Formula	Symmetry	Functional	Volume [Å³/atom]	experimental value
MgGeAs2	I-42d	PET-OMAD-S (machine-learned potential)	24.6	-
MgAgAs-type PtTiGe	-	mBEEF	17.2	-
GeSi4	No. 74	GFN1-xTB (tight binding)	22.4	-
Al3PAsSb	No. 8	PET-OMAD-S (machine-learned potential)	23.8	-
Cd3Se2Te	No. 25	PET-OMat-S (machine-learned potential)	32.0	-
InCaN	No. 129	TM	18.0	-
dicobalt silicide	No. 225	LDA	11.5	Co2Si (Pnma): volume 10.89 Å³/atom (diffraction)
Hg2Cd2MgTe5	No. 160	r2SCAN	35.1	-